Within WC+SOC, tetragonal HfNbN₂ (P4/mmm) is found to have a D(E) averaged from about 0.2 eV below to about 0.2 eV above EF of 0.424 states/eV per atom.
Within PBE+D3(BJ), 2H-WSe2 (P63/mmc) (-1% uniaxial strain along [1-100]) is found to have a mean transverse strain ε_trans of 0.172 %.
Within GFN1-xTB (tight binding), SnSi2Ge3 (I-4m2) (+1% biaxial strain in the (001) plane) (remark: without LO-TO splitting) is found to have a highest-frequency Γ mode without LO–TO splitting of 334 cm-1.
CoPtAl2 (Imm2) was studied in MS2, where its computed electronic band gap equals 0.0 eV.
tetragonal Ge₃Sn (P4̄m2) was studied in GGA-PBE, where its ΔEf equals 0.0 eV per atom.
Within GGA-PBEsol, trigonal Mg₃ZnS₂Se₂ (P3m1) is found to have a volume of 23 Å³/atom.
hexagonal Al₅C₃N (P6₃/mmc) was studied in GGA-PBEsol, where its low-frequency dielectric constant equals 19.
tetragonal WCrO₆ (P4/mbm) was studied in GGA-PBEsol, where its density equals 5.656 g/cm3, its mean distance to the closest neighbouring atom equals 1.839 Å, its lattice parameter a equals 5.135 Å, its c-axis length equals 7.389 Å and its ⟨d⟩ from the Cr site to its 6 NNs equals 1.811 Å.
Within r²SCAN, cubic Zr₃HfO₈ (P4̄3m) is found to have a conduction-band effective mass of 1.36 m_e.
Within DFT-LDA, ZrNbN2 (P3m1) (+2.25% shear strain between [11-20] and [1-100]) is found to have a computed electronic band gap of 0.0 eV.
tetragonal SnS₂ (tin(IV) sulfide) (I4̄2d) was studied in GGA-PBEsol, where its ΔEf equals -0.3 eV per atom. In experiments on SnS2 (P-3m1), the formation enthalpy is -153.6 kJ/mol (298 K).
Within PBE+D3(BJ), tellurium-I is found to have a lowest Γ-point phonon frequency excluding acoustic modes (imaginary reported as negative) of 78.90 cm-1.
Within GGA-PBE, orthorhombic Fe₃Pt₂Ni₃ (Pmmm) (+3% shear, axes [100] and [010]) is found to have a total magnetic moment per atom of 1.4 μB per atom.
Al5C3P (P63mc) was studied in GGA-PBEsol, where its volume equals 13 Å³/atom.
Within GGA-PBEsol, orthorhombic CoNi₃B₂ (Fmm2) (uniaxial strain ε = +2% along [001]) is found to have a total magnetic moment per atom of 0.1 μB per atom.
Within r²SCAN, KSnP (P63mc) is found to have a second-order elastic constant C13 of 15.90 GPa, a second-order elastic constant C33 of 48.93 GPa, a second-order elastic constant C44 of 18.21 GPa, a Voigt-Reuss-Hill Poisson ratio ν_VRH of 0.230, a longitudinal wave speed cL in a polycrystal of 4.133 km s⁻¹ and a S-wave velocity of the polycrystalline material of 2.446 km s⁻¹.
Within GGA-PBEsol, orthorhombic Cs₂LiVS₄ (Fddd) (uniaxial strain ε = +1.2% along [010]) is found to have a lattice parameter a of 5.795 Å, a b lattice parameter of 13.80 Å, a c-axis length of 23.92 Å, a density of 3.139 g/cm3, a mean distance to the closest neighbouring atom of 2.518 Å and a min. Cs–1NN distance of 3.512 Å. Measurements on Cs2LiVS4 (Fddd) find a = 5.832, b = 13.61, c = 24.177 Å (X-ray diffraction, on the paper's own axes).
Within r²SCAN, orthorhombic Cr₃MoO₁₂ (Pmm2) is found to have a volume of 14 Å³/atom.
Within GGA-PBE, rutile GeO2 (P42/mnm) (at 4.5 GPa) is found to have a computed minimum direct band gap of 1.358 eV. In experiments on GeO2 (rutile, P42/mnm) at ambient pressure, the band gap is 4.68 eV (10 K, optical absorption).
Within GFN1-xTB (tight binding), orthorhombic AlB₅P₆ (Amm2) is found to have a volume of 18 Å³/atom.
Within MACE-MPA-0 (machine-learned potential), Na2PtH6 (Fm-3m) is found to have a bulk modulus B of 34 GPa.
Within PBE+D3(BJ), trigonal TiSn₂S₆ (P3̄m1) is found to have a hole effective mass (harmonic mean over directions) of 0.930 m_e.
InAl3C3 (P-6m2) was studied in GGA-PBE, where its D(E) averaged from about 0.2 eV below to about 0.2 eV above EF equals 0.268 states/eV per atom.
rhombohedral MgPbCSe (R3m) was studied in DFT-LDA, where its ΔEf equals 0.6 eV per atom.